DFT results

Q: What does PBEsol+D3(BJ) give for wurtzite zinc sulfide [P63mc, no. 186] (+2% biaxial strain in the (0001) plane)?
A: The conduction-band effective mass is 0.17 mₑ.
In experiments on unstrained ZnS (P63mc), the electron mass is 0.28 m_e (experimental value quoted from Madelung's 1992 compilation).

Task: estimate the SCAN result for cubic boron arsenide (+3% biaxial strain in the (001) plane, other dimensions held).
Answer: conduction-band effective mass 0.30 mₑ

Q: What does PBE give for ScAlN2 [P3m1] (-1.5% biaxial strain in the (0001) plane) (remark: doubtful)?
A: The conduction-band effective mass is 0.84 mₑ.

Q: What does r2SCAN give for cubic potassium bismuthide (on the lattice of K3Sb)?
A: The conduction-band effective mass is 0.12 mₑ.

Task: estimate the AM05 result for trigonal ScAgSe2 [P-3m1, no. 164].
Answer: conduction-band effective mass 0.42 mₑ

Task: estimate the WC result for CaBe2As2 [P-3m1].
Answer: conduction-band effective mass 0.39 mₑ

Q: What does PBEsol give for rock-salt calcium selenide [Fm-3m, no. 225]?
A: The conduction-band effective mass is 0.37 mₑ.

Q: What does r2SCAN give for tetragonal ordered Sc0.5In0.5N [P4/mmm, no. 123] (1 + 1 superlattice)?
A: The conduction-band effective mass is 0.13 mₑ.